Computed values

We ran GGA-PBEsol on SrScAs [P4/nmm] and found that its bulk modulus is 23 GPa.
When Cs4ZnAsP [R3m] is calculated with MACE-MPA-0+D3(BJ) (machine-learned potential), the largest normal-mode wavenumber at the simulation cell's Brillouin-zone center is 400.2 1/cm and the ΔH_mix relative to Cs4ZnAs2 (R-3m) and Cs4ZnP2 (R-3m) is 2.789 meV atom⁻¹.
When W3VC4 [Pmm2] is calculated with r²SCAN, the ρ is 13.32 g/cm^3, the mean NN distance is 2.171 Å, the lattice parameter along the a axis is 2.895 Å, the cell parameter along the b axis is 5.591 Å, the cell parameter along the c axis is 5.012 Å and the mean distance between the vanadium site and the 6 closest atoms is 2.167 Å.
When La2GaAl2Ge [Amm2] is calculated with r²SCAN, the D(E) averaged from about 0.4 eV below to about 0.4 eV above EF is 0.431 states/eV per atom.
When ordered Cd0.75Hg0.25SbAs [R3m] is calculated with HSE, the enthalpy of formation is 0.11 eV per atom.
When Hf2NbC3 [P-3m1] (-0.8% [0001] uniaxial strain) is calculated with MS-B86bl, the D(E) averaged from about 0.2 eV below to about 0.2 eV above EF is 0.252 states/eV per atom, the elastic strain energy is 1.103 meV atom⁻¹ and the tension-positive uniaxial stress is -3.711 GPa.
When AgGeSb [P6_3mc] (cell parameters taken from NaGeSb) is calculated with HISS, the D(E) averaged from about 0.2 eV below to about 0.2 eV above EF is 0.146 states/eV per atom.
We ran GGA-PBEsol on ordered In0.4Sc0.6N [C2/m] and found that its polycrystalline shear modulus in the Voigt-Reuss-Hill approximation is 123.5 GPa, its Young's modulus (Voigt–Reuss–Hill average) is 306.6 GPa, its VRH Poisson's ratio is 0.242, its longitudinal wave velocity of the polycrystalline aggregate is 7.673 km s⁻¹ and its vt (polycrystal) is 4.479 km s⁻¹.
We ran GGA-PBEsol on CaPdGa2Pb [I4mm] and found that its cell volume per atom is 21.6 Å³ per atom.
We ran r²SCAN on Al3BP3N [Pmm2] and found that its enthalpy of formation is -0.50 eV per atom.
We ran B3PW91 on Na2LaBiSe4 [P2/m] and found that its calculated lowest direct bandgap is 2.848 eV.
We ran GGA-PBEsol on BaAgCuSi [R3m] and found that its Debye temperature ΘD from the average sound velocity is 237.6 K.
We ran r2SCAN+rVV10 on CaGe2AsP [P2/m] and found that its bulk modulus is 58 GPa.
When Mg4PdAg2 [R-3m] is calculated with r²SCAN, the phonon contribution to the basal-plane electrical resistivity at 300 K is 6.547 micro-ohm cm, the ρc (phonon-limited, 300 K) is 9.995 micro-ohm cm, the λe-ph is 0.252 and the electron mean free path λ (300 K) is 17.82 nm.
We ran GGA-PBEsol on ScZrRu2 [P4/mmm] and found that its intrinsic resistivity at 300 K is 3.7 micro-ohm cm.
We ran SevenNet-l3i5 (machine-learned potential) on Pb2CdSnTe4 [R3m] (-1% [0001] uniaxial strain) and found that its cell volume per atom is 33.0 Å³ per atom.
We ran GGA-PBEsol on Ca2PbTe3 [P-3m1] (remark: without LO-TO splitting) and found that its top zone-centre optical mode is 213 1/cm.
We ran GGA-PBEsol on BeZn2S2Se [P3m1] and found that its orientationally averaged effective hole mass (harmonic average) is 0.352 m₀, its polycrystalline shear modulus in the Voigt-Reuss-Hill approximation is 36.41 GPa, its Young's modulus (Voigt–Reuss–Hill average) is 94.50 GPa, its elastic stiffness c11 is 128.6 GPa and its elastic stiffness c12 is 51.60 GPa.
When Co4Al3Ge [P4/mmm] (-2% biaxial strain parallel to (001)) is calculated with PBEsol+DMFT, the largest long-lived d-shell local moment in the paramagnetic state is 0.284 μ_B, the largest equal-time local magnetic moment of any d shell is 1.340 μ_B and the ratio of the quasiparticle effective mass to the band mass is 1.512.
We ran GGA-PBEsol on TiAuIn [P6_3/mmc] and found that its intrinsic resistivity at 300 K is 40.1 micro-ohm cm.
When perovskite KTaO3 (-1% [111] uniaxial strain) is calculated with r²SCAN (remark: without LO-TO splitting), the top zone-centre optical mode is 540 1/cm. Measurements on unstrained KTaO3 (cubic perovskite, Pm-3m) find a highest zone-centre phonon of 838 cm⁻¹ (232 K, infrared reflectance).
We ran AK13 on CaHgF4 [P4/mmm] (remark: doubtful) and found that its orientationally averaged effective hole mass (harmonic average) is 2.650 m₀.
When ferroelectric LiTaO3 [R3c] (+4.5% biaxial strain in the (0001) plane) is calculated with GGA-PBEsol, the calculated energy band gap is 3.51 eV. In experiments on unstrained LiTaO3 (R3c), the band gap is 4.5 eV (UV absorption edge).
When BaCu2HfSe4 [I222] is calculated with r²SCAN, the orientationally averaged effective hole mass (harmonic average) is 0.583 m₀.